Computed values

compound	space group	method	result	experiment
Ca3La3Mg2As6	R3	r2SCAN	volume 27 Å³/atom	-
SnLi$_2$Rb$_2$O$_4$	C2/m	r2SCAN	volume 14 Å³/atom	-
PdHgCs$_2$F$_6$	Fm$\bar{3}$m	HSE06	energy of formation -2.0 eV/atom	-
VOsCa$_2$O$_6$	P2$_1$/c	r²SCAN+U	largest atomic moment 1.28 μB; magnetisation 0.10 T; lead of parallel spins over the best other order -185 meV per magnetic atom	-
SnBaAg$_2$Se$_4$	I222	r²SCAN+rVV10	volume 28 Å³/atom	volume = 27.81 Å³/atom (298 K, diffraction)
Cu$_2$CsF$_6$	I4$_1$/amd	r2SCAN	spin polarisation of a current along its best direction 96 %; largest altermagnetic splitting 0.58 eV; mean altermagnetic splitting 0.188 eV; lead of the best altermagnetic order over the best other 10.2 meV per magnetic atom	-
CuRbH$_2$	C2/c	r2SCAN	calculated least direct gap 1.86 eV	-
CsTa(PO4)2	P-3	r2SCAN	net moment 0.0 μB/atom	-
Li$_2$CsBr$_3$	Cmc2$_1$	r²SCAN+rVV10	volume 30 Å³/atom	-
V$_2$TiLi$_2$O$_5$	C2/m	r2SCAN	calculated band gap 0.5 eV	-
Ag3Au2Cd	P-62m	r2SCAN	density 12.94 g/cm³; energy above competing phases 3 meV/atom; cohesive energy 2.86 eV/atom; states at Fermi level 0.25 per eV per atom	-
europium ruthenium phosphide EuRu$_2$P$_2$	I4/mmm, no. 139	r²SCAN+rVV10	net moment 1.4 μB/atom	-